DFT results

CaMg2As2 (space group P-3m1) by DFT-PBE → volume per atom 23.7 Å^3/atom; vs measured: volume = 23.26 Å³/atom (diffraction)
beta-LiPb by DFT (LDA) → volume per atom 20.8 Å^3/atom; vs measured: volume = 21.84 Å³/atom (diffraction)
hcp lutetium by DFT-r2SCAN → volume per atom 29.0 Å^3/atom; vs measured: volume = 29.69 Å³/atom (diffraction)
wurtzite InN (space group P63mc) by AM05 → volume per atom 15.9 Å^3/atom; vs measured: volume = 15.39 Å³/atom (diffraction)
antifluorite sodium selenide, +1% equibiaxial strain in (001) by PBE+D3(BJ) → volume per atom 26.0 Å^3/atom; vs measured: unstrained Na2Se (Fm-3m): volume = 26.31 Å³/atom (diffraction)
WTaCSi (space group Pmm2) by DFT-r2SCAN → volume per atom 13.6 Å^3/atom
2H-SiC (space group P63mc), -1.5% biaxial strain in the (0001) plane by EDIP (force field) → volume per atom 10.1 Å^3/atom; vs measured: unstrained SiC (P63mc): volume = 10.34 Å³/atom (diffraction)
TaNbMoP$_3$ (space group P3m1) by DFT-PBEsol → volume per atom 15.0 Å^3/atom
cubic tantalum carbide by DFT-PBE → volume per atom 11.2 Å^3/atom; vs measured: volume = 11.04 Å³/atom (diffraction)
antifluorite sodium oxide, at 10 GPa by DFT-PBEsol → volume per atom 12.2 Å^3/atom; vs measured: Na2O (Fm-3m) at ambient pressure: volume = 14.25 Å³/atom (diffraction)
C15 LaNi2 (space group Fd-3m) by DFT-PBEsol → volume per atom 15.8 Å^3/atom; vs measured: volume = 16.29 Å³/atom (diffraction)
C15 HfW$_2$ by DFT-PBE → volume per atom 18.4 Å^3/atom; vs measured: volume = 18.28 Å³/atom (diffraction)
titanium nitride, at 5 GPa by GFN1-xTB (tight binding) → volume per atom 9.0 Å^3/atom; vs measured: TiN (Fm-3m) at ambient pressure: volume = 9.49 Å³/atom (diffraction)
fcc lanthanum (space group Fm$\bar{3}$m), -2% equibiaxial strain in (001) by DFT-r2SCAN → volume per atom 36.1 Å^3/atom; vs measured: unstrained La (Fm-3m): volume = 37.13 Å³/atom (diffraction)
diamond cubic tin by rSCAN → volume per atom 35.3 Å^3/atom; vs measured: volume = 34.19 Å³/atom (diffraction)
KZnSb (space group P$\bar{6}$m2) by DFT-PBEsol → volume per atom 30.8 Å^3/atom; vs measured: KZnSb (P63/mmc): volume = 31.24 Å³/atom (diffraction)
TiSiC$_2$ (space group R3m), +1% equibiaxial strain in (0001) by DFT-PBEsol → volume per atom 11.8 Å^3/atom
rock-salt SrTe (space group Fm-3m), +1.6% biaxial strain in the (001) plane by DFT-PBEsol → volume per atom 37.2 Å^3/atom
cadmium selenide (space group P6$_3$/mmc) by MACE-MPA-0 (machine-learned potential) → volume per atom 23.9 Å^3/atom; vs measured: CdSe (P63mc): volume = 28.05 Å³/atom (diffraction)
KScTe$_2$ (space group R$\bar{3}$m) by DFT (LDA) → volume per atom 29.8 Å^3/atom
zinc-blende boron phosphide (space group F$\bar{4}$3m), at 6 GPa by DFT-PBE → volume per atom 11.4 Å^3/atom; vs measured: BP (F-43m) at ambient pressure: volume = 11.77 Å³/atom (diffraction)
TiMo$_3$ (space group P2/m) by SevenNet-l3i5 (machine-learned potential) → volume per atom 15.8 Å^3/atom
AuCu3-type YIn3 (space group Pm-3m), +0.5% biaxial strain in the (001) plane by DFT-r2SCAN → volume per atom 24.8 Å^3/atom; vs measured: unstrained YIn3 (Pm-3m): volume = 24.33 Å³/atom (diffraction)
half-Heusler ScAuSn by DFT-r2SCAN → volume per atom 22.5 Å^3/atom; vs measured: volume = 22.04 Å³/atom (diffraction)